| crystal | space group | case | expt. | method | atomic volume [Å^3/atom] |
|---|---|---|---|---|---|
| InGa4Al3Sb8 | R3m | at 4 GPa | - | DFT (r2SCAN) | 28.0 |
| antimony tritelluride (Sb2Te3) | #166 | - | volume 31.97 Å³/atom (302 K, diffraction) | DFT (LDA) | 31.0 |
| NdFeCuSi3 | P-6m2 | - | - | DFT (PBE) | 15.0 |
| Rh2O3(II)-type aluminium oxide | - | - | Al2O3 (R-3c): volume 8.50 Å³/atom (diffraction) | DFT (PBEsol) | 8.4 |
| HfO8Si3 | #3 | +1.5% equibiaxial strain in (001) | - | PET-OMat-S (machine-learned potential) | 9.1 |
| GeSn | #166 | - | - | DFT (r2SCAN) | 29.1 |
| Li7Pb2 | #65 | uniaxially strained by +1.5% along [100] | unstrained Li7Pb2 (P-3m1): volume 18.66 Å³/atom (diffraction) | DFT (r2SCAN) | 18.6 |
| 2H-GeSi | - | - | - | DFT (PBEsol) | 21.2 |